Task: estimate the LDA result for A15 trimolybdenum silicide ([001] axis strained uniaxially by -3%) (remark: doubtful).
Answer: DOS within ~0.2 eV of EF 0.493 states/eV per atom

Q: What does mBJ give for BeHg2SeTe2 [Imm2]?
A: The me* is 0.10 m₀.

Q: What does r²SCAN give for Cl6CoRh [R-3]?
A: The DOS within ~0.2 eV of EF is 0.612 states/eV per atom, the spin polarisation near the Fermi level is -62.31 % and the max. atomic spin moment ms is 2.629 μ_B.

Task: estimate the r²SCAN result for AlMnNb [P63/mmc] (remark: doubtful).
Answer: E_f -0.3 eV/atom

Task: estimate the GGA-PBEsol result for CsK2TlCl4 [P2/m].
Answer: calculated minimum direct band gap 4.049 eV

Task: estimate the GGA-PBEsol result for hafnium indium carbide MAX phase.
Answer: volume per atom 17 Å³ per atom

Q: What does LDA give for S4Te2Ti3 [P-3m1] (remark: doubtful: it includes the strain energy of another functional's geometry)?
A: The E_f is -1.2 eV/atom.

Q: What does MACE-MPA-0 (machine-learned potential) give for Hf3N8Ta5 [Amm2]?
A: The volume per atom is 11 Å³ per atom.

When CdSnO3 (R-3) is measured, a = 5.453, c = 14.96 Å. When CdSnO3 (perovskite type, Pnma) is measured, the density is 7.615 g/cm³ (X-ray cell volume).
Task: estimate the HSE06 result for rhombohedral cadmium metastannate.
Answer: lattice parameter a 5.474 Å, unit-cell edge length c 15.11 Å, calculated density 7.090 g/cm³ and average nearest-neighbor distance 2.086 Å

Q: What does HSE06 give for B2Cu2S3Se [Pc]?
A: The calculated minimum direct band gap is 2.566 eV and the median optical transition energy is 6.653 eV.

Q: What does r²SCAN give for MgHgPb2P4 [I-4]?
A: The volume per atom is 27 Å³ per atom.

Q: What does r²SCAN+D3(BJ) give for S4SnTe [P-1] (-0.5% biaxial strain parallel to (100))?
A: The calculated electronic band gap is 1.1 eV.

Q: What does LDA give for Sc3CoIn3Ge2 [P-62m]?
A: The DOS within ~0.2 eV of EF is 0.402 states/eV per atom.

Measurements on unstrained Pt2SnU (ZrPt2Al type, P63/mmc) find a band gap of 0 eV (a metal, no gap).
Task: estimate the WC result for Pt2SnU [P63/mmc] (+0.8% biaxial strain parallel to (0001)).
Answer: calculated electronic band gap 0.0 eV

Q: What does GGA-PBEsol give for MgO2Zn [Cm] (+0.8% biaxial strain parallel to (001)) (remark: doubtful)?
A: The mh* (harmonic average over directions) is 0.885 m₀.

Task: estimate the PBEsol+DMFT result for CInNbSc [P-3m1].
Answer: largest paramagnetic-state d-shell local moment at long times 0.107 μ_B, largest unscreened (instantaneous) d-shell local moment 1.702 μ_B and quasiparticle mass renormalization 1.050

Task: estimate the mBJ result for Mg3WN4 [C2/m].
Answer: mh* (harmonic average over directions) 0.938 m₀

Task: estimate the r²SCAN result for Ir6TiW [P-6m2].
Answer: bulk modulus B0 350 GPa

Q: What does PBEsol+DMFT give for C6FeGe2N6 [P-3] (at p = 1 GPa)?
A: The largest paramagnetic-state d-shell local moment at long times is 0.046 μ_B and the largest unscreened (instantaneous) d-shell local moment is 1.440 μ_B.

Q: What does AM05 give for HfMnIr2 [Fm-3m]?
A: The volume per atom is 15 Å³ per atom.

Task: estimate the r²SCAN result for Cd2Hg2S2Se3Zn [Cm] (biaxially strained by +2% in the (100) plane, cell otherwise fixed).
Answer: E_strain 7.504 meV per atom and mean in-plane stress (negative in compression) 2.335 GPa

Task: estimate the PET-OMAD-S (machine-learned potential) result for InSbTe2 [P4/mmm].
Answer: volume per atom 30 Å³ per atom

Q: What does AM05 give for Sc2PAlO6 [R3] (remark: doubtful)?
A: The me* is 3.12 m₀.

Task: estimate the DD-RSH-CAM result for H-type lanthanum disilicate ([010] axis strained uniaxially by +0.8%).
Answer: calculated minimum direct band gap 8.582 eV